DFT results

According to vdW-DF-cx, vacancy-ordered double perovskite Rb2SnCl6 [Fm-3m] (-1% uniaxial strain along [001]) has a theoretical band gap of 2.47 eV. Measurements on unstrained Rb2SnCl6 (Fm-3m) find an optical gap of 4.42 eV (powder, diffuse reflectance). According to PET-MAD-S 1.6 (machine-learned potential), Ca2GeS3 [P-3m1] has a bulk modulus of 61 GPa. According to PBEsol, rhombohedral LaAuO2 [R-3m, no. 166] (at 8 GPa) has a lowest optical phonon at the zone centre (negative if imaginary) of 82.72 cm⁻¹, a mean electronic relative permittivity of 5.511, a long-wavelength refractive index (mean over directions) of 2.348 and a birefringence (extraordinary less ordinary index) of -0.083. At the PBEsol+D4 level, rock-salt ZnO [Fm-3m] (-1% uniaxial strain along [111]) shows a static dielectric constant of 24.5. Measurements on ZnO (wurtzite, P63mc) find a static permittivity of 8.2 (clamped (constant strain), infrared reflectivity). At the HSE06 level, Ir2AgZn3 [Cmmm] shows a formation energy of -0.22 eV per atom. At the HSE06 level, rhombohedral Pb3Sn2SeTe4 [R3m, no. 160] (remark: doubtful: it includes the strain energy of another functional's geometry) shows a formation energy of -0.41 eV per atom. At the HSE06 level, AgGaSTe [I212121] shows a volume of 26.0 Å³ per atom. According to r2SCAN+rVV10, monoclinic MgZnGe2As4 [Pc, no. 7] has a hole mass (harmonic mean over directions) of 0.179 m_e and an energy of mixing from ZnGeAs2 and MgGeAs2 in the Pna21 structure of 8.787 meV/atom. According to HSE06, HfTa2WO10 [P4mm] has a theoretical smallest direct gap of 3.259 eV. According to r2SCAN+SOC, monoclinic Lu2Pt2Ga [C2/m, no. 12] has a density of states within about 0.4 eV of the Fermi level of 0.553 states/eV per atom. According to PBEsol, Mn2FeCo [Pmm2] (at 4 GPa) has a volume of 9.9 Å³ per atom. At the HSE06 level, Al2Ga2N3P [Cm] shows a formation energy of -0.68 eV per atom.